Formula, Space group, Case, Functional, Remark, Result, experimental value
rhombohedral CoNi₂Zn (10-10) surface, R-3m, film thickness 4.3 Å, DFT-r2SCAN, -, calculated band gap 0.00 eV, -
monoclinic Fr₂Tl₃I₅ (010) surface, C2/m, film thickness 5.1 Å, r2SCAN+D3(BJ)-ATM, -, surface energy 0.15 J/m², -
tetragonal ordered In₀.₂₅Ga₀.₇₅P₀.₅Sb₀.₅, P-4m2, -, DFT-HSE06, -, calculated band gap 0.75 eV, -
rhombohedral BaIrNiZn (11-20) surface, R3m, film thickness 8.5 Å, DFT-PBEsol, -, surface energy 1.27 J/m², -
triclinic Au₂GeBi₂ (010) surface, P-1, film thickness 6.0 Å, DFT-PBEsol, doubtful, density of states within about 0.2 eV of the Fermi level 0.502 states/eV per atom, -
Co2PtNi2Al5, -, "(101) film, about 8 Å thick (on the ordered crystal's own axes), with Cu for the outermost Al", DFT-PBEsol, -, work function 4.46 eV, -
Pd5Ni4, Immm, "(010) surface, 8.0 Å film", DFT-PBEsol, -, work function 4.70 eV, -
hexagonal La₂Cu₃Si, P6₃/mmc, "neutral Cu vacancy defect, supercell of 36 atoms", HSEsol, -, density of states within about 0.4 eV of the Fermi level 0.341 states/eV per atom, -
Pb3Sn3SeTe5, P2/m, -, mBEEF, doubtful: it includes the strain energy of another functional's geometry, formation energy -0.33 eV per atom, -
hexagonal Co₂Pd, P-62m, "neutral Co-on-Pd antisite, supercell of 36 atoms", r2SCAN+rVV10, -, density of states within about 0.4 eV of the Fermi level 0.779 states/eV per atom; spin polarisation near the Fermi level -65.27 %; net spin moment of the cell 50.03 μB; largest spin moment on one atom 2.025 μB, -
tetragonal MgLa₂Ir₃Ge₄, P-4m2, "Mg-site Cd, 1/4 substitution", DFT-PBEsol, -, substitution energy 0.50 eV, -
orthorhombic CaSnO₃ (100) surface, -, film thickness 8.5 Å, HISS+SOC, -, ionization energy 7.94 eV, "CaSnO3 (Pnma): ionisation energy 8.207 eV (film, 17 nm, in situ UPS)"
orthorhombic In₃NP₂ (100) surface, Imm2, film thickness 7.9 Å, DFT-r2SCAN, -, ionization energy 5.43 eV, -
cubic La₂Zr₂O₇, Fd-3m, "Zr-site Rh, 1/8 substitution", DFT-PBEsol, -, net spin moment of the cell 1 μB; largest spin moment on one atom 0.569 μB, -
orthorhombic HfNb₃C₄, Cmmm, "Nb-site Sc (site 1 of 2), 1/12 substitution", DFT-r2SCAN, -, substitution energy -0.59 eV, -
monoclinic Mg₃SeTe₂, Cc, -, DFT-HSE06, -, volume 31.1 Å³ per atom, -
monoclinic Au₆Ag₅Ge (010) surface, C2/m, film thickness 13.0 Å, DFT-HSE06, -, work function 4.49 eV, -
tetragonal TiCoPtGa, I-4m2, -, DFT-HSE06, doubtful: it includes the strain energy of another functional's geometry, formation energy -0.67 eV per atom, -
cubic ScFe₄Ga, F-43m, "neutral Fe vacancy defect, 24-site supercell, all Δμ = 0 relative to the elemental phases", DFT-r2SCAN, -, formation energy 1.31 eV, -
cubic ordered Sr₀.₁₂₅Ca₀.₈₇₅, Fm-3m, "Sr-site Y, 1/4 substitution", DFT-r2SCAN, -, lattice constant a 11.21 Å; mean distance from the doped site to its 12 nearest neighbours 3.866 Å; change in volume per atom -1.861 %, -
KNaOsCl6, P312, -, CAM-B3LYP, -, largest spin moment on one atom 1.661 μB, -
Ti3Ni4As4, I-42m, "Ge substituting for As (site 2 of 2), 1 in 12", DFT-r2SCAN, -, lattice constant a 5.578 Å; lattice constant c 11.05 Å; mean distance from the doped site to its 4 nearest neighbours 2.424 Å; change in volume per atom 0.095 %, -
orthorhombic CdSnAsSb, I2₁2₁2₁, "neutral Cd-on-Sb antisite, 32-site supercell, all Δμ = 0 relative to the elemental phases", N12, doubtful: it includes the strain energy of another functional's geometry, formation energy 1.11 eV, -
tetragonal Ba₂As (100) surface, I4/mmm, film thickness 7.4 Å, PET-OMAD-S (machine-learned potential), -, surface energy 0.30 J/m², -